Benchmark for SmMn2Ge2 (I4/mmm)

Lattice constant a. Calculations give 3.931 Å with DFT-PBEsol. Measurements give 4.062 Å (tetragonal ThCr2Si2-type, 300 K, powder XRD) and 4.064 Å (X-ray powder diffraction).

Lattice constant c. Calculations give 10.87 Å with DFT-PBEsol. In the lab it is 10.889 Å (tetragonal ThCr2Si2-type, 300 K, powder XRD), 10.892 Å (X-ray powder diffraction) and 10.896 Å (CeAl2Ga2 type).

Net moment. Calculations give 1.902 μB/atom with PBEsol+SOC, 1.918 μB/atom with DFT-PBEsol, 2.731 μB/atom with DFT-r2SCAN, 2.754 μB/atom with DFT-HSE06, 2.604 μB/atom with HISS and 1.816 μB/atom with PBEsol+U. In the lab it is 0.68 μB (saturation moment per atom, powder, 1.5 K, magnetisation to 7 T) and 0.74 μB/atom (roughly, at 2 K, by vibrating-sample magnetometry, on a single crystal).